Within HSE06, RbY3(CN2)5 [Pnna] is found to have a calculated band gap of 4.87 eV.
Within HSE06, Ba7Hf4O13(O2)2 [C2/c] is found to have a calculated band gap of 4.82 eV.
Within r2SCAN+rVV10, HfSnO4 [P2/c] is found to have a calculated band gap of 4.15 eV.
Within r²SCAN, ThMg2Si2 [P-3m1] is found to have a calculated band gap of 0.07 eV.
scheelite-type HoVO4 was studied in HSE06 (remark: 4f levels left out), where its calculated band gap equals 4.46 eV. When HoVO4 (I41/amd) is measured, the band gap is 3.79 eV (optical absorption).
Within HSE06, K2Au [P63/mmc] is found to have a calculated band gap of 0.00 eV.
Within HSE06, Cd4Ta2O9 [Cc] is found to have a calculated band gap of 3.87 eV.
BiTaO3 [Fd-3m] was studied in r²SCAN, where its calculated band gap equals 0.00 eV.
Tl4Nb2S11 [C2] was studied in r²SCAN, where its calculated band gap equals 1.39 eV.
Ge2MoN4 [P63/mmc] was studied in HSE06, where its calculated band gap equals 1.26 eV.
Within HSE06, W2SeS3 [Cmce] is found to have a calculated band gap of 1.72 eV.
Within HSE06, SrCaNCl [R3m] is found to have a calculated band gap of 3.14 eV.
Ti4NbN5 [R-3m] was studied in r²SCAN, where its calculated band gap equals 0.00 eV.
Within r²SCAN, Ca3WO6 [Ia-3] is found to have a calculated band gap of 3.51 eV. In experiments on Ca3WO6 (P21/c), the band gap is 3.6 eV (powder, diffuse reflectance).
La3B3N [C2/m] was studied in r²SCAN, where its calculated band gap equals 0.00 eV.
Na7Cu2Ag2TlAs4 [Cm] was studied in HSE06, where its calculated band gap equals 0.49 eV.